Simulation summary

## Al8Te2Se3S3 [Cm]
LDA results
computed lowest direct band-gap energy E_dir: 1.255 eV

## NiAs-type PtSn [P6₃/mmc, No. 194], +2% uniaxial strain along [11-20]
LDA+SOC results
DOS(EF): 0.363 states/eV per atom
average electron speed at the Fermi level: 9.645 10⁵ m/s
elastic strain energy: 2.096 meV atom⁻¹
uniaxial stress (+ tensile, − compressive): 1.713 GPa

## InP (indium monophosphide) [P6₃/mmc, No. 194]
PBE results
cell volume per atom: 21.6 Å^3/atom
measured: InP (F-43m): volume 25.41 Å³/atom (diffraction)

## Zr2CN [R-3m]
MS2 results
cell volume per atom: 12.5 Å^3/atom

## LaYO₃ (lanthanum yttriate) [P3m1, No. 156]
PBEsol results
G_VRH: 40.02 GPa
VRH Young's modulus: 109.1 GPa
C11: 225.0 GPa
C12: 144.8 GPa
C13: 89.97 GPa

## ordered Sc₀.₂₅In₀.₇₅N [Pm3̄m, No. 221], -3% biaxial strain in the (001) plane
MACE-MPA-0+D3(BJ) (machine-learned potential) results
remark: without LO-TO splitting
highest phonon wavenumber at q = 0 (without LO–TO splitting): 527 1/cm

## CuI (copper monoiodide), sheet
LDA results
enthalpy of formation: -0.32 eV atom⁻¹

## Al₃Ga₂InP₆ [Pm, No. 6], +0.5% biaxial strain in the (010) plane
HSE06@PBE results
computed Eg: 2.17 eV

## TaN [P-62m], +0.8% uniaxial strain along [0001]
RPBE results
DOS within ~0.2 eV of EF: 0.094 states/eV per atom

## BC₂N [Pmm2, No. 25], -0.75% biaxial strain in the (100) plane
SevenNet-0+D3(BJ) (machine-learned potential) results
lowest optical-branch frequency at the BZ center (negative for an imaginary mode): 628.2 1/cm

## wurtzite germanium carbide [P6₃mc, No. 186], at 3 GPa
GW (G0W0 from PBEsol) results
computed Eg: 3.21 eV

## ordered Mg₀.₅Cd₀.₅Se [R3m, No. 160]
vdW-DF-C09 results
cell volume per atom: 27.2 Å^3/atom

## AsSe₄V [P6̄m2, No. 187]
LDA results
enthalpy of formation: -0.27 eV atom⁻¹

## Li4SiGeO6 [Cm], -1.2% uniaxial strain along [001]
GLLB-SC results
computed lowest direct band-gap energy E_dir: 7.670 eV

## BMgNaO₃ [C2/c, No. 15], -0.5% uniaxial strain along [100]
PBEsol results
cell volume per atom: 10.0 Å^3/atom
measured: unstrained BMgNaO3 (C2/c): volume 10.02 Å³/atom (295 K, diffraction)

## Ag₇Li [Fm3̄m, No. 225]
PBEsol results
remark: doubtful: the k-mesh, or the interpolation on it, may be too coarse
DOS within ~0.2 eV of EF: 0.287 states/eV per atom

## AlCMoTi [P3̄m1, No. 164], +2% biaxial strain in the (0001) plane
PET-OMat-S (machine-learned potential) results
remark: without LO-TO splitting
highest phonon wavenumber at q = 0 (without LO–TO splitting): 625 1/cm

## HfSe₆SnV [P3m1, No. 156]
rev-vdW-DF2 results
cell volume per atom: 23.7 Å^3/atom

## VH₂ (vanadium dihydride) [Fm3̄m, No. 225], on the lattice of TiH2
PET-OMat-S (machine-learned potential) results
isotropic aggregate VP: 6.195 km/s
shear sound speed (polycrystalline): 3.777 km/s
Debye temperature (elastic): 642.0 K

## ordered Si₀.₅Ge₀.₅ [P3m1, No. 156]
GFN1-xTB (tight binding) results
cell volume per atom: 23.1 Å^3/atom

## Al₅CoCu [Cm, No. 8], -1% biaxial strain in the (010) plane
PBEsol results
unit-cell edge length a: 8.685 Å
lattice constant b: 2.829 Å
cell length c: 7.951 Å
crystal density: 4.381 g/cc
mean NN distance: 2.527 Å
minimum distance from Al to its nearest neighbors: 2.475 Å

## S₆Ta₂W [Cm, No. 8], +1% biaxial strain in the (001) plane
PBE+D3(BJ) results
distance from S to its farthest first-shell neighbor: 2.468 Å
out-of-plane strain normal to (001): -0.264 %

## D022 HfAl3 [I4/mmm]
BLYP results
cell volume per atom: 18.0 Å^3/atom

## GaInSSe [P6̄m2, No. 187], -2% biaxial strain in the (0001) plane
PET-MAD-S 1.6+D3(BJ) (machine-learned potential) results
elastic strain energy: 7.031 meV atom⁻¹
average in-plane stress (σxx + σyy)/2 (tensile > 0): -2.320 GPa

## NiBr₂ (nickelous bromide) [R3̄m, No. 166]
LDA results
remark: without LO-TO splitting
highest phonon wavenumber at q = 0 (without LO–TO splitting): 212 1/cm

## CdS₅SeZn₅ [P3m1, No. 156], -1% biaxial strain in the (11-20) plane
MACE-MPA-0 (machine-learned potential) results
elastic strain energy: 1.527 meV atom⁻¹
average in-plane stress (σxx + σyy)/2 (tensile > 0): -1.124 GPa

## Ge₆Ti₂W [C222, No. 21], +1.5% biaxial strain in the (001) plane
r2SCAN results
unit-cell edge length a: 4.964 Å
lattice constant b: 8.606 Å
cell length c: 6.670 Å
crystal density: 8.337 g/cc
mean NN distance: 2.633 Å
minimum distance from W to its nearest neighbors: 2.653 Å

## Al8Te3Se3S2 [Pm]
PBE+D3(BJ) results
cell volume per atom: 26.0 Å^3/atom

## Sb₂SeTe₂, sheet
PBE results
unit-cell edge length a: 4.229 Å
mean NN distance: 2.975 Å
height difference Δz between the highest and lowest atoms: 7.285 Å
minimum distance from Te to its nearest neighbors: 3.007 Å
distance from Te to its farthest first-shell neighbor: 3.182 Å

## CaO₉Sr₂Ti₃ [P4/mmm, No. 123], at 4.5 GPa
PBEsol results
volume strain εV: -2.267 %

## elemental silicon-XII
RPBE results
lowest optical-branch frequency at the BZ center (negative for an imaginary mode): 130.3 1/cm

## ordered MoS₀.₇₅Te₁.₂₅ [Cm, No. 8], -0.75% uniaxial strain along [100]
r²SCAN+rVV10 results
elastic strain energy: 0.246 meV atom⁻¹
uniaxial stress (+ tensile, − compressive): -0.336 GPa